DFT results

At the SevenNet-l3i5 (machine-learned potential) level, Sn5Si3 (space group P3m1) shows a lowest optical phonon frequency at Γ (imaginary shown as negative) of 25.52 cm⁻¹. At the GGA-PBE level, Cu2Cd3P10 (space group R3m) ([1-100] axis strained by +1%, remaining dimensions unchanged) (remark: doubtful) shows a directionally averaged hole effective mass (harmonic mean) of 0.471 mₑ. According to PBE0@PBE, AlB5N6 (space group R32) (-1% equibiaxial strain in (0001)) has a calculated bandgap of 5.97 eV. At the r²SCAN level, Ge (space group Ia-3) shows a near-Fermi-level density of states (DOS, window half-width ≈ 0.2 eV) of 0.131 states/eV per atom. According to GGA-PBEsol, GaAlN2 (space group P3m1) (-1% biaxial strain in the (0001) plane) has a lowest optical phonon frequency at Γ (imaginary shown as negative) of 178.7 cm⁻¹, a ⟨ε∞⟩ of 5.090, a directionally averaged long-wavelength refractive index of 2.256 and a birefringence (ne − no) of 0.050. Measurements on Al0.5Ga0.5N (alloy, P63mc) find an electronic permittivity of 4.4 (film, in the basal plane, infrared ellipsometry). At the PET-MAD-S 1.6 (machine-learned potential) level, TaNbO5 (space group P2_1/m) (+1.6% equibiaxial strain in (001)) shows a strain energy Es of 5.066 meV/atom and a mean biaxial stress (tension positive) of 3.489 GPa. At the GGA-PBEsol level, rock-salt CdTe (space group Fm-3m) (-0.5% biaxial strain in the (001) plane) shows a mean carrier speed at the Fermi energy of 5.656 10⁵ m/s, a strain energy Es of 0.569 meV/atom and a mean biaxial stress (tension positive) of -0.578 GPa. At the HSE level, a two-dimensional (2D) nanosheet of ordered W0.5Mo0.5Se2 shows a calculated minimum direct band gap of 2.085 eV. At the PBE+D3(BJ) level, Mo3ReS8 (space group Pmm2) (uniaxially strained by -1.5% along [100]) shows a near-Fermi-level density of states (DOS, window half-width ≈ 0.4 eV) of 0.229 states/eV per atom, a strain energy Es of 2.435 meV/atom and a uniaxial stress (tension positive) of -2.961 GPa. According to PET-OMat-S (machine-learned potential), NaCo4Sb12 (space group Im-3) has a polycrystalline shear modulus in the Voigt-Reuss-Hill approximation of 48.97 GPa, a Young's modulus (Voigt–Reuss–Hill average) of 122.0 GPa, a stiffness matrix element C11 of 171.4 GPa, a stiffness matrix element C12 of 34.23 GPa, a stiffness matrix element C44 of 38.98 GPa and a Poisson's ratio (Hill) of 0.246. At the GGA-PBE level, Si2CGe (space group Cm) (uniaxially strained by +1% along [100]) shows a volume per atom of 15.0 Å³/atom. At the GLLB-SC level, zinc(II) selenide (ZnSe) (space group P3m1) shows an electron effective mass of 0.12 mₑ. In the lab, ZnSe (phase not stated) shows an electron mass of 0.17 m_e (300 K, zincblende and wurtzite not distinguished).